Experimentally, CrOCl (Pmmn) has a bulk modulus of 29 GPa (orthorhombic FeOCl-type layered ambient phase, single crystal, single-crystal x-ray diffraction in diamond anvil cell). orthorhombic CrOCl (Pmmn) was studied in rev-vdW-DF2, Reuss's bound, as under hydrostatic pressure, where its bulk modulus B equals 27 GPa.

When CuAl2 (I4/mcm) is measured, the bulk modulus is 117 GPa (powder, equation of state fit). theta-CuAl2 was studied in r2SCAN+D4, where its bulk modulus B equals 119 GPa.